Calculated properties

formula, symmetry, case, theory, result, experiment
alpha-BaSnP2O8, -, -, r2SCAN meta-GGA, volume per atom 14.2 Å³/atom, "volume 14.13 Å³/atom (293 K, diffraction)"
Li6MgHf2Zr2N8, R-3m, "neutral N vacancy, N-rich", r2SCAN meta-GGA, formation enthalpy 4.33 eV, -
MgBi2Ac4O4, I4/mmm, -, HSE06 with spin-orbit coupling, calculated band gap 0.11 eV, -
AlLa2KSe5, I4/mcm, -, HSE06 hybrid DFT, calculated Eg^dir 1.47 eV; calculated band gap in the presence of spin-orbit coupling 1.47 eV, -